Simulation summary

1. AuCu (Pmma): MACE-MPA-0 (machine-learned potential) atomic volume 15.1 Å3/atom [observed: AuCu (P4/mmm): volume = 14.39 Å³/atom (diffraction)]
2. rhombohedral SnB2TiS6 (R-3, no. 148), -0.5% biaxial strain in the (0001) plane: r2SCAN calculated bandgap 0.36 eV
3. orthorhombic TiIr (Cmmm, no. 65): r2SCAN+rVV10 formation energy -0.95 eV/atom
4. tetragonal Cu2FeCl4 (I-42m, no. 121): HSE03 atomic volume 23.6 Å3/atom
5. monoclinic SrCaY2Au4Zn4 (C2/m, no. 12), +2.4% biaxial strain in the (001) plane, other dimensions held: MACE-MPA-0 (machine-learned potential) lowest optical-branch frequency at the BZ center (negative for an imaginary mode) 39.54 1/cm
6. orthorhombic SrPtSn3 (Fmm2, no. 42): LAK density of electronic states g(E) within roughly 0.4 eV on either side of the Fermi level 0.306 states/eV per atom
7. tetragonal Zr2Ni2GeSi (P4mm, no. 99): r2SCAN-L atomic volume 15.5 Å3/atom
8. CaIrSn (P4/nmm), +1.5% biaxial strain in the (001) plane: r2SCAN (remark: without LO-TO splitting) highest phonon wavenumber at q = 0 (without LO–TO splitting) 208 1/cm
9. trigonal CMo2 (P-3m1, no. 164), +1.5% biaxial strain in the (10-10) plane, other dimensions held: PET-OMAD-S (machine-learned potential) (remark: without LO-TO splitting) highest phonon wavenumber at q = 0 (without LO–TO splitting) 621 1/cm
10. monoclinic Ti4Co7Ni (P2/m, no. 10), at 10 GPa: EAM (force field) atomic volume 12.4 Å3/atom
11. Pb2Zn2S3Se (R-3m): LDA formation energy -0.53 eV/atom
12. PdFe8 (I4/mmm): PBEsol magnetization M 2.24 μB/atom
13. trigonal InAl2P2As (P3m1, no. 156), +1.5% biaxial strain in the (10-10) plane: PBEsol calculated bandgap 0.52 eV
14. rhombohedral RbO3Cl (R3m, no. 160): r2SCAN calculated bandgap 5.73 eV
15. hexagonal HfTe (P-6m2, no. 187), at 4 GPa: TM atomic volume 21.9 Å3/atom
16. trigonal ordered Sc0.5Al0.5N (P3m1, no. 156), -1.5% uniaxial strain along [11-20]: DD-PBE0 calculated minimum direct band gap 4.438 eV